CsCrP2Se3S4 in C2; r2SCAN+rVV10; volume: 26.7 Å³ per atom
UIr3 in Pm-3m; r²SCAN; volume: 16.4 Å³ per atom; vs experimental value: volume = 16.28 Å³/atom (diffraction)
Ag4Li3Zn2 in P-3m1; r²SCAN; volume: 15.4 Å³ per atom
Ti5NbIn4 in P4/mmm; r²SCAN; volume: 19.0 Å³ per atom
AgCa3Cs4F12 in Im-3m; r²SCAN; volume: 18.3 Å³ per atom
RhSbY2 in Amm2; r²SCAN; volume: 24.3 Å³ per atom
Cs3Ag2AcF9 in P-3m1; r²SCAN; volume: 20.4 Å³ per atom
FeGd2LiO6 in R-3; r2SCAN+U; volume: 10.6 Å³ per atom
Sc2RhSi2 in C2/m; r²SCAN; volume: 17.0 Å³ per atom
B7MoSc3 in Cmcm; r²SCAN; volume: 10.4 Å³ per atom
K5VO4F2 in Amm2; r²SCAN; volume: 18.8 Å³ per atom
Na3TcN3 in P21/c; r²SCAN; volume: 14.8 Å³ per atom
Fe7O2F14 in P-1; r2SCAN+U; volume: 12.7 Å³ per atom
Ce6PS2Se3 in C2/m; r²SCAN; volume: 26.3 Å³ per atom
Nb2Mn4Al3C3 in C2/c; r²SCAN; volume: 12.0 Å³ per atom
Ru(CO)3(BF4)2·3H2O in R-3; r2SCAN+rVV10; volume: 10.4 Å³ per atom; vs experimental value: volume = 11.03 Å³/atom (diffraction)
Ag4SnSe5 in I4/m; r²SCAN; volume: 21.8 Å³ per atom
Cl2Cs2F4Os in Fmmm; r2SCAN+rVV10; volume: 22.2 Å³ per atom
C18H20CuN2O4 in P-1; r2SCAN+rVV10; volume: 8.6 Å³ per atom; vs experimental value: volume = 9.03 Å³/atom (100 K, diffraction)
CeP2RbS6 in P2_1/c; r2SCAN+rVV10; volume: 24.7 Å³ per atom
NbW2Se2S4 in R3m; r2SCAN+rVV10; volume: 19.4 Å³ per atom
CuIn in P6/mmm; r²SCAN; volume: 18.4 Å³ per atom
C13H12AgN3O3 in P-1; r2SCAN+rVV10; volume: 9.5 Å³ per atom
AuMn2Zr6 in Immm; r²SCAN; volume: 20.6 Å³ per atom
CaYAl6 in Pmm2; r²SCAN; volume: 20.2 Å³ per atom
PbFeBrCl4 in P-1; r2SCAN+U+rVV10; volume: 29.8 Å³ per atom
Au5Cu2Pd2 in P-1; r²SCAN; volume: 15.7 Å³ per atom
K4O12Pu3U in Immm; r²SCAN; volume: 15.8 Å³ per atom
Al8Cu4SiY in I4/mmm; r²SCAN; volume: 16.2 Å³ per atom
CdCoF6Tl2 in P2/m; r2SCAN+U; volume: 15.6 Å³ per atom
AlFe2La in R3m; r²SCAN; volume: 20.6 Å³ per atom
Mn2PuSe4 in Cmcm; r²SCAN; volume: 22.4 Å³ per atom